Within an estimate of Ce³⁺'s light (PBEsol ΔSCF and a learned potential's force constants), Ba2S2Se2Si [No. 11] is found to have an estimated Stokes shift of Ce³⁺ of 0.29 eV and an estimated width of each of Ce³⁺'s two emission bands at 300 K of 209 meV.